- ScAlSi₂O₇ (#5): PBE0 calculated minimum direct band gap 7.419 eV
- CsInTe₂ (#119): HSE06 calculated minimum direct band gap 1.486 eV
- MgLa₂SnO₆ (#148), +2.4% uniaxial deformation along [0001]: HISS calculated minimum direct band gap 7.418 eV, E(ε) − E(0) 5.136 meV/atom, uniaxial stress (tension positive) 5.312 GPa
- RuO4 (I-42m), at 3 GPa: r2SCAN calculated minimum direct band gap 2.777 eV
- MgMoN2 (P63/mmc), +4.5% biaxial strain in the (10-10) plane: r2SCAN+D3(BJ) calculated minimum direct band gap 1.625 eV
- ZrSn₂S₃Se₃ (#156): HSE06+D3(BJ) calculated minimum direct band gap 1.669 eV, reciprocal of the direction-averaged inverse hole effective mass 0.272 m₀
- Hf2SSe3 (Pm): DD-RSH-CAM+SOC calculated minimum direct band gap 1.367 eV; vs measured: Hf2SSe3 (alloy, P-3m1): band gap = 1.35 eV (300 K, optical absorption edge)
- NbSe₂Cl₂ (#12): r2SCAN+D3(BJ) calculated minimum direct band gap 0.942 eV